With PET-OMat-S+D3(BJ) (machine-learned potential), we obtain for N1 O1 P1 (Cc) (+1% isotropic strain within the (001) plane) an average volume per atom of 12.6 Å3/atom. Calculations on Mg2CdZnSeS3 (Pm) with PBEsol yield an average volume per atom of 23.0 Å3/atom. Calculations on Cu3 Ni1 Y4 (P4/mmm) with LDA yield an average volume per atom of 18.6 Å3/atom. With r2SCAN, we obtain for open-framework silicon (Si24) an average volume per atom of 21.7 Å3/atom. Experimentally, Si (Fd-3m) has a volume of 20.02 Å³/atom (diffraction).